HSE06 run on WSeBr3 in C2/m finished: computed least direct gap = 1.59 eV
r2SCAN run on cobalt iron vanadium oxide (CoFe2V3O8) in R-3m (remark: the magnetic order is undecided) finished: largest atomic moment = 3.48 μB, size of the spin polarisation at Fermi level = 23 %
r2SCAN run on lithium titanium tungsten oxide (Li2TiWO6) in R3 finished: volume = 10.0 Å³ per atom
r2SCAN run on mercury indium sulfide in I-42m finished: volume = 25.9 Å³ per atom [measured: HgIn2S4 (Fd-3m): volume 22.57 Å³/atom (diffraction)]
r2SCAN run on Cs4BS2I3 in P-62m finished: volume = 48.0 Å³ per atom
r²SCAN+rVV10 run on cesium potassium bromide (CsK4Br5) in Pmmn finished: formation energy = -1.98 eV per atom
r2SCAN run on potassium sodium lanthanum phosphide (K2NaLaP2) in Ibam finished: density = 2.56 g/cm³, energy above competing phases = 63 meV/atom, cohesive energy = 3.07 eV/atom
r2SCAN run on calcium nickel arsenide (CaNi2As2) in P4/nmm finished: shear modulus = 41 GPa, Young's modulus = 108 GPa
HSE06 run on CsRb2OCl in I4/mcm finished: computed band gap = 1.70 eV
optB86b-vdW run on Se8IBr in P1 finished: net magnetic moment = 0.00 μB per atom
PBE run on triclinic ruthenium tetraphosphide finished: bulk modulus = 147 GPa
PBE run on Li6Ti2B6F5 in R-3m finished: shear modulus = 72 GPa, Young's modulus = 175 GPa